Calculated properties

SnMgN$_{2}$ (Cm, No. 8) by SevenNet-l3i5+D3(BJ) (machine-learned potential) -> formation enthalpy -0.5 eV per atom
Be$_{5}$Hg$_{3}$S$_{7}$Se (P3m1, No. 156), +2.4% (10-10) biaxial strain, out-of-plane dimension fixed by CAM-B3LYP -> calculated minimum direct band gap 3.890 eV
HfAu5 (Cmmm) by vdW-DF-cx -> N(E) within ~0.2 eV of E$_{F}$ 0.443 states/eV per atom
SnIn$_{2}$ZnP$_{4}$ (Amm2, No. 38) by hybrid DFT (HSE06) -> total-energy difference E − E(ordered I-42m) 29.20 meV per atom
hexagonal Mn$_{3}$Ge (P6$_{3}$/mmc, No. 194), -0.75% [0001] uniaxial strain by DFT (r2SCAN) -> average Poisson strain 0.175 %
1T-NbTe$_{2}$ by PBEsol+DMFT -> largest long-lived d-shell local moment in the paramagnetic state 0.221 μ_B, max. d-shell μ$_{inst}$ 1.774 μ_B, quasiparticle mass renormalisation 1.149
ZnGaInO$_{4}$ (R3m, No. 160), biaxially strained by +1% in the (10-10) plane by hybrid DFT (HSE06) -> volume per atom 12 Å³ per atom
Pt$_{5}$HfY$_{4}$ (P4/mmm, No. 123) by MACE-MPA-0 (machine-learned potential) -> volume per atom 21 Å³ per atom
Si$_{5}$Ge$_{6}$C (Pm, No. 6), at 1.5 gigapascals by DFT (r2SCAN) -> N(E) within ~0.4 eV of E$_{F}$ 0.053 states/eV per atom
TiMoIrO9 (P4mm) by DFT (PBEsol) -> total magnetic moment per atom 0.0 μB per atom
Sb2AsTe (R-3m), on the lattice of Bi2AsTe by optB86b-vdW (remark: doubtful) -> N(E) within ~0.2 eV of E$_{F}$ 0.690 states/eV per atom, average band velocity magnitude at E$_{F}$ 8.734 10⁵ m/s
C6H6ClN (P21/m) by HSE06+D3(BJ) -> calculated band gap 4.9 eV
Hg$_{4}$P$_{6}$N$_{12}$O (I-43m, No. 217) by BEEF-vdW -> calculated band gap 1.0 eV
C$_{3}$H$_{7}$NO$_{2}$Se (P2$_{1}$2$_{1}$2$_{1}$, No. 19), lattice parameters set to C$_{3}$H$_{7}$NO$_{2}$S values by HSE12s (remark: doubtful) -> m$_{h}$* (harmonic average over directions) 5.996 m₀
Ti8Al4CN3 (P-3m1), -2% uniaxial strain along [1-100] by DFT (r2SCAN) -> volume per atom 13 Å³ per atom
Pb$_{2}$Ta$_{5}$C$_{3}$ (R-3m, No. 166) by PET-OMAD-S (machine-learned potential) -> B$_{0}$ 175 GPa
WO$_{3}$ (Pbcn, No. 60) by DFT (r2SCAN) -> volume per atom 13 Å³ per atom; vs lab value: WO3 (P21/c): volume 13.22 Å³/atom (diffraction)
Sb$_{2}$Se$_{2}$Te (R-3m, No. 166) by PET-OMAD-S+D3(BJ) (machine-learned potential) -> volume per atom 26 Å³ per atom; vs lab value: Sb2Se2Te (R3m): volume 28.79 Å³/atom (diffraction)
ErTlS$_{2}$ (P6$_{3}$/mmc, No. 194) by PET-OMat-S (machine-learned potential) -> volume per atom 26 Å³ per atom; vs lab value: ErTlS2 (R-3m): volume 25.43 Å³/atom (diffraction)
MgTa2O6 (C2/m) by hybrid DFT (HSE06) -> calculated band gap 6.0 eV; vs lab value: MgTa2O6 (P42/mnm): optical gap 4.28 eV (at an unstated temperature, from the absorption edge in transmission, on a single crystal)
SiAsH$_{6}$F (R3m, No. 160) by RS-DDH -> calculated band gap 7.7 eV
Mg3Au4Al (I4/mmm) by DFT (PBEsol) -> volume per atom 17 Å³ per atom
Hg3Zn2S5 (I-4m2) by LAK -> m$_{h}$* (harmonic average over directions) 0.251 m₀
VTiS$_{3}$Se (Pm, No. 6) by PBEsol+SOC -> calculated band gap 0.0 eV
Al$_{3}$ScGa$_{2}$N$_{4}$P$_{2}$ (Cm, No. 8), +2% (001) biaxial strain, out-of-plane dimension fixed by hybrid DFT (HSE06) -> calculated band gap 0.7 eV
rutile VO2 (P42/mnm), +2.25% shear strain between [110] and [001] by PBEsol+SOC -> N(E) within ~0.2 eV of E$_{F}$ 0.513 states/eV per atom, highest spin moment of any atom 1.038 μ_B, maximum absolute site-resolved orbital moment m$_{orb}$ 0.025 μ_B
CrLi$_{3}$H$_{6}$ (C2/m, No. 12) by DFT (PBEsol) (remark: doubtful) -> conduction-band effective mass 1.32 m₀
WMo$_{3}$S$_{8}$ (Imm2, No. 44) by r²SCAN+D3(BJ) -> volume per atom 18 Å³ per atom
Al$_{2}$SSe$_{2}$ (I4$_{1}$md, No. 109), -2.4% [110] uniaxial strain by SevenNet-0 (machine-learned potential) -> strain energy per atom 0.565 meV per atom, uniaxial stress σ (positive in tension) -0.264 GPa
Zr$_{3}$PbBa$_{2}$O$_{9}$ (C2, No. 5), biaxially strained by +2.4% in the (100) plane by hybrid DFT (HSE06) -> calculated band gap 4.6 eV
SnGe$_{4}$S$_{3}$Te$_{2}$ (R3m, No. 160), biaxially strained by +0.8% in the (0001) plane by DFT (r2SCAN) -> m$_{h}$* (harmonic average over directions) 0.357 m₀, strain energy per atom 0.802 meV per atom, ⟨σ$_{∥}$⟩ (tension positive) 0.662 GPa
Y$_{5}$LaSb$_{6}$ (C2/m, No. 12) by AM05 (remark: doubtful: it includes the strain energy of another functional's geometry) -> formation enthalpy -1.2 eV per atom